DFT results

Ti$_2$ZrPb$_3$O$_9$ (Cmmm) | PBEsol | calculated electronic band gap 2.06 eV
BaMnPAs (I4/mmm), at 0.5 GPa | PBEsol | dilatation ΔV/V -0.869 %
NiAs-type nickel bismuthide (P6$_3$/mmc), under uniaxial strain of +2% in the [0001] direction | PET-OMAD-S (machine-learned potential) | V/N 19.0 Å^3/atom
ordered Zr$_{0.5}$Hf$_{0.5}$H (Pmm2) | PET-OMat-S (machine-learned potential) (remark: without LO-TO splitting) | top zone-centre optical mode 1329 cm^-1
W$_7$HfN$_8$ (Cmmm) | r2SCAN | density 15.49 g/cm3 | average nearest-neighbor distance ⟨d$_{NN}$⟩ 2.105 Å | unit-cell edge length a 6.600 Å | b-axis length 17.86 Å | unit cell dimension c 2.868 Å | average distance from the W site to its 6 nearest neighbors 2.221 Å
Li3As2SbO6 (C2/m) | PBE | density 4.447 g/cm3 | average nearest-neighbor distance ⟨d$_{NN}$⟩ 2.044 Å | unit-cell edge length a 5.667 Å | b-axis length 9.881 Å | unit cell dimension c 5.351 Å | angle β between the conventional lattice vectors a and c 104.5 deg
InAu (P4/mmm) | rSCAN | near-Fermi-level density of states (DOS, window half-width ≈ 0.2 eV) 0.249 states/eV per atom | average electron speed at the Fermi level 13.84 10⁵ m/s
TaP (tantalum phosphide) (P$\bar{6}$m2), (0001) in-plane biaxial strain of +2.4%, no out-of-plane cell relaxation | r2SCAN | softest optical mode frequency at q = 0 (negative if unstable) 292.5 cm^-1
AsTe (Fm$\bar{3}$m), ε$_{biax}$ = -1% in the (001) plane | revTPSS | V/N 24.9 Å^3/atom
SnGe$_2$Sb$_2$Se$_6$ (R3m) | MS2 (remark: doubtful: the average over energy may be far from the value at the Fermi level itself, and can even change the other way) | near-Fermi-level density of states (DOS, window half-width ≈ 0.4 eV) 0.174 states/eV per atom
MoWS$_2$Se$_2$ (P3m1), ε$_{biax}$ = -3.6% in the (0001) plane | PBE+D3(BJ) | V/N 17.4 Å^3/atom
NbTaK$_2$O$_6$ (Fm$\bar{3}$m) | HSE06@PBE | calculated min. direct gap 3.653 eV
MgAlCH (P4/mmm), -1.5% uniaxial strain along [110] | PBE | calculated electronic band gap 0.00 eV
CuMn$_3$As$_2$ (P4mm), uniaxially strained by +3.6% along [110], zero transverse strain | PBEsol | near-Fermi-level density of states (DOS, window half-width ≈ 0.2 eV) 0.651 states/eV per atom | degree of spin polarisation around E$_F$ -46.90 % | maximum spin magnetic moment on a single atom 3.196 μB | total energy per atom referenced to zero strain 10.82 meV/atom | uniaxial stress σ (positive in tension) 7.087 GPa
CaF$_2$ (calcium fluoride) (Fm$\bar{3}$m) | PBE | V/N 14.1 Å^3/atom [observed: volume = 13.58 Å³/atom (diffraction)]
Ga6PAs5 (P3m1) | PBE0 | calculated electronic band gap 2.25 eV